yttrium cobalt boride (YCo3B2) (space group P6/mmm) | r2SCANh (remark: in its own antiferromagnetic order) | net moment 0.00 μB per atom
L12 ScAl3 (space group Pm-3m) | PBEsol, Reuss's bound at 300 K, on the crystal relaxed again in that | bulk modulus 87 GPa [expt.: bulk modulus = 91.5 GPa (L12 ordered cubic, 298 K)]
brannerite-type MgV2O6 (space group C2/m) | rVV10 | energy of formation -2.64 eV per atom [expt.: formation enthalpy = -526.19 kcal/mol (298 K)]
Ca4GdO(BO3)3 (space group Cm) | optB88-vdW | energy of formation -3.26 eV per atom